Q: What does Boltzmann equation in r2SCAN+U give for NiGeO3 [R-3, rhombohedral] (temperature: 300) (remark: without scattering by spins)?
A: The average lattice thermal conductivity at room temperature from the Boltzmann transport equation with r2SCAN+U is 18.06 W/(m K), the lattice thermal conductivity along the least conductive direction at room temperature (BTE, r2SCAN+U) is 16.45 W/(m K) and the κ_lat anisotropy ratio (max/min) at room temperature from BTE calculations using r2SCAN with a Hubbard U correction is 1.15.

Q: What does Meep, on r2SCAN+rVV10 give for half-Heusler NiMgSb?
A: The wire-grid PER at 193 nm is 19.2 dB and the 193 nm transmittance as a wire-grid polarizer is 35 %.

Q: What does the RPA on the rivals' mixture (on r2SCAN's orbitals) give for ordered Ge0.5Si0.5O2 [I-4, tetragonal]?
A: The RPA energy with respect to decomposition products is 67 meV atom⁻¹.

Task: estimate the r2SCAN+rVV10 with the gap of HSE06, with independent particles result for half-Heusler PtScSb.
Answer: thin-film extinction coefficient (k) at λ = 193 nm 2.43 and film refractive index at 193 nm 2.18

Task: estimate the r2SCAN+U result for zircon-type terbium chromate(V) (remark: 4f moments left out).
Answer: total magnetic moment per atom 0.17 μB/atom

Task: estimate the r2SCAN meta-GGA result for Ba3ReN4 [Pmn21].
Answer: enthalpy of formation -0.87 eV atom⁻¹

Q: What does r2SCAN+U give for Ag2CuRuO4 [P2/m] (remark: without scattering by spins)?
A: The lattice thermal conductivity along the a axis at room temperature from the Boltzmann transport equation with r2SCAN+U is 3.51 W/(m K), the b-axis κL at room temperature from the phonon BTE with r2SCAN+U is 5.15 W/(m K), the phonon thermal conductivity in the c direction at room temperature from the BTE with r2SCAN+U force constants is 7.32 W/(m K), the lattice thermal conductivity along the most conductive direction at room temperature (BTE, r2SCAN+U) is 7.32 W/(m K) and the κl,avg (300 K, isotopically pure, BTE, r²SCAN+U) is 5.25 W/(m K).

Q: What does r2SCAN meta-GGA give for AlCd2AgTe4 [I-4, tetragonal]?
A: The atomic volume is 32.9 Å3/atom.

In the lab, Li (Im-3m) shows a work function of 2.93 eV.
Task: estimate the r2SCAN meta-GGA result for the (01-12) surface of 9R Li [R-3m].
Answer: vacuum work function 3.07 eV

Task: estimate the r2SCAN+U result for Cr3FeMn2O8 [R-3m, rhombohedral].
Answer: enthalpy of formation -2.21 eV atom⁻¹

Q: What does r2SCAN meta-GGA give for SnLaBa [I4/mmm, tetragonal]?
A: The ρph(300 K) along the best-conducting direction (r2SCAN) is 114.34 μΩ cm, the ρ_max/ρ_min over crystal directions in r2SCAN is 32.23, the phonon contribution to the resistivity at 77 K (Ziman formula, r2SCAN meta-GGA) is 39.58 μΩ cm, the phonon-limited temperature coefficient of resistivity α (r2SCAN, 300 K) is 0.338 % per K, the electron transport lifetime τtr at room temperature (Drude model, r2SCAN) is 7.6 fs and the r2SCAN plasma frequency is 1.96 eV.

Q: What does r2SCAN with independent particles and HSE06's gap, at long wavelengths give for HgNa2GeTe4 [I-42m, tetragonal]?
A: The long-wavelength birefringence in the independent-particle approximation is 0.408 and the independent-particle refractive index in the long-wavelength limit is 3.11.

Q: What does r2SCAN+rVV10 give for AlInSeS2 [P61, hexagonal]?
A: The B0 is 35 GPa.

Q: What does r2SCAN meta-GGA give for inverse perovskite TlCa3N?
A: The shear modulus is 38 GPa and the elastic modulus is 92 GPa.

Q: What does r2SCAN meta-GGA give for hexagonal ditungsten trinitride?
A: The enthalpy of formation is -0.19 eV atom⁻¹.

As measured, CuInS2 (I-42d) has a band gap of 1.55 eV (chalcopyrite).
Task: estimate the TASK result for chalcopyrite CuInS2 [I-42d].
Answer: calculated band gap Eg 0.99 eV